DFT results

Calculations on a (1 1 0) slab of Th3P4-type La3Te4 (a half-occupied layer of La termination above Te) with r2SCAN+rVV10 yield an E_vac − E_F of 2.89 eV.
Calculations on Cr2P [P-62m] with r²SCAN yield a volume per atom of 13.2 Å3/atom. As measured, Cr2P (Imm2) has a volume of 12.10 Å³/atom (diffraction).
With r2SCAN+rVV10 with HSE06 band edges, we obtain for Mo on Se's site in 3R-MoSe2 [R3m] (site 3a at 0 0 0.42, in the growth that favours it most) an E_form (E_F at midgap) of 3.56 eV.
Calculations on a (1 0 0) slab of cubic Ga2LiRh [#225] (a half-occupied layer of Ga termination above LiRh) with r²SCAN yield an outward relaxation of surface Ga atoms relative to the slab center of -0.30 Å.
Calculations on a (10-11) slab of rhombohedral Ru3Sb2Zr2 [#160] (Sb termination above Ru, Zr, Ru, Sb and Ru, from the bulk band edges) with r²SCAN yield an IP of 4.22 eV.
Calculations on a native Ga interstitial in luzonite-type In0.25Ga0.75P [#215] (under the most favorable growth conditions for the defect) with r2SCAN with HSE06 band edges (remark: further charges may be stable) yield an E_form (E_F at midgap) of 3.34 eV.
With r2SCAN with HSE06 band edges, we obtain for a vacancy on the O sublattice in thoreaulite (O6SnTa2) (8f site, fractional coordinates 0.07, 0.08, 0.59) (remark: further charges may be stable) a zero-phonon transition energy for hole capture by the q = +1 defect of 1.76 eV, a Franck–Condon shift for hole capture at charge +1 of 1.06 eV, an average phonon energy ⟨ħω⟩ for hole trapping at a defect of charge +1 of 33 meV, a classical hole capture barrier from the configuration coordinate diagram (initial charge +1) of 0.11 eV, a peak emission energy E_em for hole capture at charge +1 (if radiative) of 0.70 eV and a PL FWHM (300 K, hole capture, initial charge +1) of 0.59 eV.
Calculations on a (1 0 1) slab of chalcopyrite AgGaSe2 (Ag termination above Se, from the bulk band edges) with HSE06 yield an IP of 5.77 eV.
Calculations on a Mg atom occupying a Li lattice site in beta-BLi3N2 (4e site at (0.24, 0.21, 0.31), most favorable growth conditions for the defect) with r2SCAN with HSE06 band edges yield a formation energy at the VBM for charge state +1 of -2.51 eV.
Calculations on a (0 0 1) slab of orthorhombic AuNa4Tl [#69] (a half-occupied layer of Na termination above Tl) with r²SCAN yield an outward relaxation of surface Na atoms relative to the slab center of -0.16 Å.
With r²SCAN, we obtain for a (1 0 1) slab of orthorhombic LaZn2 [#74] (a half-occupied layer of Zn termination above La and, on the other side, a half-occupied layer of Zn termination above 2 Zn) an avg. surface energy γ_s of 1.18 J/m^2 and an isotropic part of the mean tensile surface stress of 0.3 N/m.
Calculations on a (3 1 -1) slab of monoclinic Ba2O8Sn3 [#12] (O termination above O and Sn, from the bulk band edges) with r²SCAN yield an IP of 6.15 eV.